DFT results

| crystal | space group | functional | volume [Å³/atom] | measured |
|---|---|---|---|---|
| gamma-CuBr | - | vdW-DF3-opt2 | 22.7 | volume = 23.03 Å³/atom (diffraction) |
| GdAl2 | Fd-3m | r2SCAN, at 300 K with vibrations | 20.7 | - |
| A15 Nb3Ge | - | r2SCAN+rVV10 | 16.9 | volume = 17.25 Å³/atom (diffraction) |
| marcasite-type OsP2 | - | DFT-LDA | 14.4 | volume = 14.45 Å³/atom (120 K, diffraction) |